Computed values

Crystal & Symmetry & Method & Remark & Calculated energy band gap [eV] & measured \\
\hline
Sr2Pd3GeSb4 & P-4m2 & HSE & - & 0.00 & - \\
RbNH2SO3 & Pbca & HSE & - & 7.19 & - \\
tetragonal V$_{3}$S$_{2}$ & I4/mmm & HSE & - & 0.00 & - \\
tetragonal CsLiHgTe$_{2}$ & I$\bar{4}$m2 & HSE & - & 1.50 & - \\
tetragonal AgBiS$_{2}$ & I4$_{1}$/amd & r²SCAN & - & 0.40 & AgBiS2 (alloy, Fm-3m): band gap 0.98 eV (295 K, UV-Vis-NIR absorption) \\
Ba3In2Se6 & C2/c & HSE & - & 2.79 & - \\
orthorhombic La$_{4}$RuGe$_{3}$ & Pmm2 & r²SCAN & - & 0.00 & - \\
FrUSe2 & P63/mmc & HSE & - & 0.60 & - \\
trigonal BaTbNpO$_{6}$ & P$\bar{3}$1c & HSE & 4f levels left out & 3.20 & - \\
orthorhombic SrYAuTe$_{2}$S & Cmcm & HSE & - & 1.37 & - \\
cubic Rh$_{2}$NiGe & Fm$\bar{3}$m & HSE & - & 0.00 & - \\
triclinic Na$_{3}$TiP$_{3}$O$_{9}$N & P1 & HSE & - & 3.10 & - \\
rhombohedral TlPuCl$_{6}$ & R$\bar{3}$ & r2SCAN+rVV10 & - & 0.85 & - \\
orthorhombic V$_{12}$PdSn$_{3}$ & Pmmm & r²SCAN & - & 0.00 & - \\
orthorhombic FeAlF$_{5}$ & Immm & GW (G0W0@r2SCAN) & - & 6.58 & - \\
tetragonal Li$_{3}$Mg$_{4}$Cu & P4/mmm & r²SCAN & - & 0.00 & - \\